Computed values

Task: estimate the PBE+D3(BJ) result for Au5Sn (R32, rhombohedral).
Answer: D(E) averaged from about 0.4 eV below to about 0.4 eV above EF 0.282 states/eV per atom

Q: What does SCAN give for Cu6GaSn (P-6m2, hexagonal)?
A: The D(E) averaged from about 0.4 eV below to about 0.4 eV above EF is 0.294 states/eV per atom.

Q: What does r²SCAN give for neutral interstitial C in ZrTa2C3 (Pmmn, orthorhombic) (24 atoms/cell)?
A: The D(E) averaged from about 0.4 eV below to about 0.4 eV above EF is 0.240 states/eV per atom.

Q: What does rev-vdW-DF2 give for Re3WS4Se4 (R3m, rhombohedral)?
A: The D(E) averaged from about 0.4 eV below to about 0.4 eV above EF is 0.383 states/eV per atom.

Q: What does PBEsol+D3(BJ) give for BiAs7 (R3m, rhombohedral) (remark: doubtful)?
A: The D(E) averaged from about 0.4 eV below to about 0.4 eV above EF is 0.163 states/eV per atom.

Q: What does GGA-PBEsol give for a neutral Hf antisite on the Ti site in TiHfCN (R3m, rhombohedral) (28 atoms/cell)?
A: The D(E) averaged from about 0.4 eV below to about 0.4 eV above EF is 0.278 states/eV per atom.

Q: What does GGA-PBE give for a neutral Ru vacancy in RuRhAl2 (P4/mmm) (32-atom cell) (remark: doubtful)?
A: The D(E) averaged from about 0.4 eV below to about 0.4 eV above EF is 0.358 states/eV per atom.

Task: estimate the GGA-PBEsol result for MoNiSi4 (C2/m, monoclinic).
Answer: D(E) averaged from about 0.4 eV below to about 0.4 eV above EF 0.322 states/eV per atom and maximum phonon frequency at Γ (simulation cell) 432.8 cm⁻¹

Q: What does GGA-PBEsol give for manganese aluminum boride MAB phase?
A: The D(E) averaged from about 0.4 eV below to about 0.4 eV above EF is 0.599 states/eV per atom, the DOS spin polarization near EF is 13.69 % and the maximum local spin moment is 0.346 μ_B.
Measurements on Mn2AlB2 (Cmmm) find an ordered moment of 0.71 μB (for Mn, 1.6 K, neutron powder diffraction).

Q: What does GGA-PBEsol give for LaZn3O4 (P-43m, cubic)?
A: The D(E) averaged from about 0.4 eV below to about 0.4 eV above EF is 0.134 states/eV per atom and the formation energy referenced to the F-43m phases of ZnO and LaO is -3.456 meV atom⁻¹.

Task: estimate the LDA result for a neutral Pt vacancy (next to 7 Ni, 1 Pt and 5 Si) in Pt2Ni6GeSi3 (Pm, monoclinic) (24 atoms/cell) (remark: doubtful: the average over energy may be far from the value at the Fermi level itself, and can even change the other way).
Answer: D(E) averaged from about 0.4 eV below to about 0.4 eV above EF 0.389 states/eV per atom

Task: estimate the GGA-PBEsol result for Cd substituting for Ag (next to 9 Ag, 1 Bi, 3 Sb and 1 Sr) in SrAg4SbBi (R3m) (1 in 16).
Answer: D(E) averaged from about 0.4 eV below to about 0.4 eV above EF 0.206 states/eV per atom

Q: What does TPSS give for C substituting for N (next to 1 Hf, 3 Ti and 2 Zr) in HfZrTi4N6 (C2/m) (16.7% C)?
A: The D(E) averaged from about 0.4 eV below to about 0.4 eV above EF is 0.359 states/eV per atom.

Q: What does rev-vdW-DF2 give for Bi substituting for Sn (next to 4 S and 2 Te) in Sn2S3Te (Ima2) (25% Bi)?
A: The D(E) averaged from about 0.4 eV below to about 0.4 eV above EF is 0.286 states/eV per atom.

Task: estimate the GGA-PBEsol result for a Co-on-Ni substitution (site 1 of 2) in Ni2GeSi (P21/m, monoclinic) (x_Co = 12.5%).
Answer: D(E) averaged from about 0.4 eV below to about 0.4 eV above EF 0.297 states/eV per atom

Task: estimate the GGA-PBE result for V2AsP (Amm2, orthorhombic).
Answer: D(E) averaged from about 0.4 eV below to about 0.4 eV above EF 0.686 states/eV per atom

Q: What does LDA give for α-zirconium(11-20) surface (6.4 Å thin film) (remark: doubtful: the cells may differ in a second way, such as a distortion that only some of them made, so their differences needn't come from the stated change)?
A: The D(E) averaged from about 0.4 eV below to about 0.4 eV above EF is 1.436 states/eV per atom.

Task: estimate the GGA-PBEsol result for TaVNbN3 (P3).
Answer: D(E) averaged from about 0.4 eV below to about 0.4 eV above EF 0.209 states/eV per atom and formation energy referenced to the P-62m phases of Ta2NbN3 and V2NbN3 16.66 meV atom⁻¹

Task: estimate the GGA-PBE result for As substituting for C in Si2GeC (P63mc) (1 in 8).
Answer: D(E) averaged from about 0.4 eV below to about 0.4 eV above EF 0.177 states/eV per atom

Task: estimate the GGA-PBE result for a neutral In antisite on the Sb site (site 5 of 7) in In6GaSb7 (R3m, rhombohedral) (42 atoms/cell).
Answer: D(E) averaged from about 0.4 eV below to about 0.4 eV above EF 0.158 states/eV per atom

Q: What does r²SCAN+rVV10 give for an As-on-Ge substitution in Sn5Ge3 (P-43m, cubic) (1 in every 12 substituted)?
A: The D(E) averaged from about 0.4 eV below to about 0.4 eV above EF is 0.119 states/eV per atom.

Task: estimate the r²SCAN result for Ti5C2N3 (C2/m, monoclinic).
Answer: D(E) averaged from about 0.4 eV below to about 0.4 eV above EF 0.315 states/eV per atom

Task: estimate the GGA-PBEsol result for Hf substituting for Mo (site 4 of 4) in TiTa3Mo4 (Cmm2) (6.25% Hf).
Answer: D(E) averaged from about 0.4 eV below to about 0.4 eV above EF 0.919 states/eV per atom

Q: What does r²SCAN give for TiVO4 (P-421m, tetragonal)?
A: The D(E) averaged from about 0.4 eV below to about 0.4 eV above EF is 0.352 states/eV per atom, the DOS spin polarization near EF is 99.58 % and the maximum local spin moment is 1.022 μ_B.

Q: What does PBE+D3(BJ) give for an In-on-Mo substitution (site 1 of 3) in NbMo3S8 (Pmm2, orthorhombic) (1 in every 6 substituted)?
A: The D(E) averaged from about 0.4 eV below to about 0.4 eV above EF is 0.491 states/eV per atom.

Q: What does GFN1-xTB (tight binding) give for Si3C (R-3m, rhombohedral)?
A: The D(E) averaged from about 0.4 eV below to about 0.4 eV above EF is 0.131 states/eV per atom.

Q: What does GGA-PBEsol give for Sn7Si (P-43m, cubic)?
A: The D(E) averaged from about 0.4 eV below to about 0.4 eV above EF is 0.090 states/eV per atom.

Task: estimate the GGA-PBEsol result for a P-on-C substitution (site 3 of 3) in Hf3ZrC3N (R3m, rhombohedral) (1 in every 12 substituted).
Answer: D(E) averaged from about 0.4 eV below to about 0.4 eV above EF 0.195 states/eV per atom

Task: estimate the GGA-PBEsol result for Hf substituting for Y in YNi5 (P6/mmm) (1 in 6).
Answer: D(E) averaged from about 0.4 eV below to about 0.4 eV above EF 1.194 states/eV per atom, DOS spin polarization near EF -18.29 % and maximum local spin moment 0.263 μ_B

Task: estimate the GGA-PBE result for a neutral Co antisite on the Pt site in Co3PtGeSi3 (R3, rhombohedral) (32 atoms/cell).
Answer: D(E) averaged from about 0.4 eV below to about 0.4 eV above EF 0.394 states/eV per atom

Q: What does PBEsol+U give for a neutral Al vacancy (next to 8 Al and 4 Nb) in NbMoAl6 (P4/mmm, tetragonal) (32 atoms/cell) (remark: doubtful)?
A: The D(E) averaged from about 0.4 eV below to about 0.4 eV above EF is 0.189 states/eV per atom.

Task: estimate the GGA-PBEsol result for Sn3Ge5 (P-43m, cubic).
Answer: D(E) averaged from about 0.4 eV below to about 0.4 eV above EF 0.077 states/eV per atom